First-principles data

| Formula | Symmetry | experiment | Theory | Remark | Result |
|---|---|---|---|---|---|
| Sb2TeSe2 | Pm | - | HSE06 | - | calculated least direct gap 0.98 eV |
| orthorhombic LiClO₄ | Cmcm, no. 63 | - | r²SCAN | - | magnetic moment 0.0 μB per atom |
| Cs2Zn2W3O12 | R3 | - | r²SCAN | - | calculated band gap 4.6 eV |
| monoclinic CaY₂Te₄ | C2/m, no. 12 | - | r2SCAN+rVV10 | - | formation energy -1.8 eV per atom |
| trigonal EuSO₄ | P3̄m1, no. 164 | - | r2SCAN+U, with Eu²⁺ and U = 5 eV | - | position of the lowest empty 4f level by r2SCAN+U 13.0 eV; position of the highest filled 4f level by r2SCAN+U 2.1 eV |
| Co2Si5O12 | I222 | - | r2SCAN+U | - | volume 14 Å³ per atom |
| triclinic CoSb₂O₃Br₂ | P1̄, no. 2 | - | r2SCAN+U+rVV10 | - | volume 20 Å³ per atom |
| vacancy-ordered double perovskite K₂TiCl₆ | - | - | r²SCAN | - | calculated band gap 2.4 eV |
| rhombohedral GdBi₂O₄F | R3̄m, no. 166 | - | r²SCAN | - | volume 15 Å³ per atom |
| hexagonal LiBC | P6₃/mmc, no. 194 | - | PBE | - | density 2.15 g/cm³; cohesive energy 5.62 eV/atom |
| Ca6Au5P7 | P-62m | - | r²SCAN | - | formation energy -0.9 eV per atom |
| hexagonal Rb₃Fe₂Cl₉ | P6₃mc, no. 186 | - | r2SCAN+U+rVV10 | - | formation energy -1.6 eV per atom |
| CsCuHfSe3 | Cmcm | - | PBE | - | energy above competing phases -54 meV/atom |
| orthorhombic Rb₂ZnF₄ | Pnma, no. 62 | - | r2SCAN+rVV10 | - | magnetic moment 0.0 μB per atom |
| monoclinic VReBr₂Cl₄ | C2, no. 5 | - | r2SCAN+U+rVV10 | - | volume 25 Å³ per atom |
| orthorhombic Ni₅Al₃ | Cmmm, no. 65 | Young's modulus 196 GPa | PBE | - | shear modulus 75 GPa; Young's modulus 196 GPa |
| tetragonal Ti₄MoAl₅ | P4/m, no. 83 | - | r²SCAN | - | volume 16 Å³ per atom |
| rhombohedral Li₅EuS₄ | R3̄m, no. 166 | - | r²SCAN | - | formation energy -1.6 eV per atom |
| Ag3Au5S4 | P1 | - | r2SCAN+rVV10 | - | formation energy -0.1 eV per atom |
| hexagonal CsTaS₃ | P6₃/mmc, no. 194 | - | HSEsol | - | volume 27 Å³ per atom |
| CeTl | Pm-3m | - | r²SCAN | - | formation energy -0.4 eV per atom |
| cubic Pb₃P₂S₈ | P2₁3, no. 198 | band gap 2.4 eV (cubic acentric Pb3P2S8, powder, 300 K, UV-Vis diffuse reflectance) | HSE06 | - | calculated band gap 3.0 eV |
| tetragonal Li₂SrOs₂O₇ | I4/mmm, no. 139 | - | r²SCAN | - | density 7.38 g/cm³; energy above competing phases 24 meV/atom; cohesive energy 5.23 eV/atom |
| double perovskite Ca₂CrSbO₆ | - | - | r2SCAN+U+rVV10 | - | density 5.11 g/cm³ |
| RbKBr2 | R-3m | - | r²SCAN | - | electronic permittivity by r2SCAN 2.47 |
| hexagonal Lu₅B₃O₁₂ | P6₃/m, no. 176 | - | PBE0 | - | magnetic moment 0.0 μB per atom |
| cubic PbTiO₃ | Pm3̄m, no. 221 | PbTiO3 (P4mm): density 7.9 g/cm³ (single crystal) | PBE | - | density 8.06 g/cm³; energy above competing phases 44 meV/atom; cohesive energy 5.79 eV/atom |
| orthorhombic NiTeO₄ | P2₁2₁2, no. 18 | - | r2SCAN+U | - | volume 11 Å³ per atom |
| Rh2VGa | Fm-3m | - | PBE | - | largest atomic moment 1.16 μB; magnetisation 0.34 T; size of the spin polarisation at Fermi level 69 %; lead of parallel spins over the best other order 25 meV per magnetic atom |
| orthorhombic Mg₃TaO₃F₅ | Pmm2, no. 25 | - | r²SCAN | - | calculated band gap 4.3 eV |
| LaRhIn2 | Cmcm | - | r²SCAN | - | density 8.43 g/cm³; energy above competing phases -63 meV/atom; cohesive energy 4.31 eV/atom; states at Fermi level 0.40 per eV per atom |
| hexagonal RbAgP | P6₃/mmc, no. 194 | - | r2SCAN+rVV10 | the magnetic order is undecided | largest atomic moment 0.10 μB; magnetisation 0.03 T; size of the spin polarisation at Fermi level 55 %; lead of parallel spins over the best other order 4 meV per magnetic atom |